Computed values

Pt3TeSSe4 (Cm), at 1 GPa
functional: r2SCAN
calculated bandgap: 0.00 eV

tetragonal NaLuO2 (I41/amd)
functional: HSE06@PBE
calculated bandgap: 5.88 eV

CuSe2NbO7 (Cmcm)
functional: HSE06
calculated bandgap: 1.31 eV

rhombohedral Li2ZrWO6 (R3)
functional: HSE06@PBE
calculated bandgap: 4.97 eV

2H-SiC (P63mc)
functional: HSE06@PBE
calculated bandgap: 3.20 eV
measured: band gap 3.2 eV (2H)

Cs2Pb2Cl3Br3 (Cm), +1.6% biaxial strain in the (100) plane, other dimensions held
functional: PBEsol
calculated bandgap: 1.72 eV
measured: unstrained CsPbBr1.5Cl1.5 (alloy, Pnma): band gap 2.6 eV (diffuse reflectance)

trigonal InGaP2 (P3m1), +1% [0001] uniaxial strain
functional: HSE06@PBE
calculated bandgap: 1.42 eV
measured: unstrained Ga0.5In0.5P (alloy, F-43m): band gap 1.98 eV

rhombohedral AgGaS2 (R3m)
functional: PBEsol+D3
calculated bandgap: 0.54 eV
measured: AgGaS2 (I-42d): band gap 2.62 eV (298 K)

beta-Si3N4, initial structure: P63/m
functional: PBE0@PBE
calculated bandgap: 6.42 eV
measured: Si3N4 (amorphous): band gap 5.0 eV (stoichiometric)

SbGaN2 (P3m1)
functional: HSE06
calculated bandgap: 0.63 eV

Sr2BiTaO6 (Pmm2), at 8 GPa
functional: HSE06
calculated bandgap: 2.41 eV

SnGeS2, two-dimensional (2D) nanosheet, in-plane uniaxial ε = +1.5%, ⊥ shortest lattice translation
functional: HSE06@PBE
calculated bandgap: 1.44 eV

rhombohedral In3AlO6 (R3), biaxial ε_∥ = +1.6%, (0001) plane
functional: GLLB-SC
calculated bandgap: 3.62 eV

rhombohedral Li3Fe3PdO8 (R-3m)
functional: rSCAN
calculated bandgap: 0.72 eV

MoTe2, two-dimensional (2D) nanosheet, in-plane uniaxial ε = +3%, ⊥ shortest lattice translation
functional: HSE06@PBE
calculated bandgap: 1.57 eV

TiSiC2 (P63mc), +1.6% uniaxial strain along [0001], other dimensions held
functional: PBEsol
calculated bandgap: 0.95 eV

hexagonal GaBNAs (P-6m2)
functional: r2SCAN+D3(BJ)
calculated bandgap: 0.82 eV

monoclinic GeSi2N4 (Cc), biaxial ε_∥ = +1%, (001) plane
functional: PBEsol
calculated bandgap: 3.12 eV

CoNiSiS4 (Cm)
functional: PBE
calculated bandgap: 0.00 eV

tetragonal Ru2PtNi9 (P4/mmm)
functional: PBE
calculated bandgap: 0.00 eV

rhombohedral Bi3SbTe6 (R3m), biaxial ε_∥ = -0.5%, (0001) plane
functional: HSE03
calculated bandgap: 0.59 eV

trigonal Hg6SeTe5 (P3m1), using the Cd6SeTe5 cell parameters
functional: LDA
calculated bandgap: 0.00 eV

Ti3MoSi2C6 (C2), -2% biaxial strain in the (001) plane
functional: PBEsol
calculated bandgap: 0.00 eV

monoclinic ScGaSi2O7 (C2)
functional: GW (G0W0@PBE)
calculated bandgap: 6.37 eV

LaLuGeI2, two-dimensional (2D) nanosheet
functional: HSE03
calculated bandgap: 0.53 eV

orthorhombic CaCdAsBr (Pmm2), at p = 2 GPa
functional: revTPSS
calculated bandgap: 0.00 eV

tetragonal CdZn4Se5 (I-4m2), biaxial ε_∥ = -2.4%, (001) plane
functional: PBE
calculated bandgap: 0.92 eV
measured: Cd0.2Zn0.8Se (alloy, zincblende, F-43m): band gap 2.37 eV (film, 300 K, spectroscopic ellipsometry)

Al4P2BiSb (Pmm2)
functional: PBE0
calculated bandgap: 1.43 eV

monoclinic SnGeO4 (P21/c), biaxial ε_∥ = -0.5%, (001) plane
functional: HSE06@PBE
calculated bandgap: 2.91 eV

trigonal In3AlGa2N6 (P31m)
functional: PBE+D4
calculated bandgap: 0.53 eV

2H-CuAlO2 (P63/mmc)
functional: GW (G0W0@PBEsol)
calculated bandgap: 3.17 eV

PbSe, two-dimensional (2D) nanosheet, in-plane uniaxial ε = -0.5%, ⊥ shortest lattice translation
functional: HSE06
calculated bandgap: 1.63 eV